First-principles data

## Na2MgSnS4 [I-42m, tetragonal]
BLYP+D3 results
mean atomic volume: 23.3 Å^3/atom

## Ge2ZnO2Cl2 [C2/m]
r²SCAN results
remark: doubtful: it includes the strain energy of another functional's geometry
E_f: -1.23 eV/atom

## In2Ga3As3Sb2 [R3m, rhombohedral], +0.75% uniaxial strain parallel to [0001]
r²SCAN results
theoretical energy gap: 0.00 eV

## Cu2MoSe4 [Aem2, orthorhombic]
r2SCAN+rVV10 results
crystal density: 5.784 g/cm3
average distance from each atom to its closest neighbor: 2.358 angstrom
lattice constant a: 7.744 angstrom
b-axis lattice constant: 7.163 angstrom
c: 11.16 angstrom

## hexagonal CsNiF3 [P63/mmc], no spin
r2SCAN+rVV10 results
mean atomic volume: 16.6 Å^3/atom
observed: CsNiF3 (P63/mmc): volume = 17.60 Å³/atom (diffraction)

## Mg2Cd2HgTe5 [Cm], -1% biaxial strain in the (001) plane
PET-MAD-S 1.6 (machine-learned potential) results
mean atomic volume: 34.4 Å^3/atom

## Hf2TiNi4Ge4 [Immm, orthorhombic], +1.6% strain along [010], no Poisson relaxation
r²SCAN results
theoretical energy gap: 0.00 eV

## La2CdPtO6 [R-3, rhombohedral], -1.2% uniaxial strain parallel to [1-100]
GW (G₀W₀@r2SCAN) results
theoretical smallest valence-to-conduction band gap at the same k-point: 3.443 eV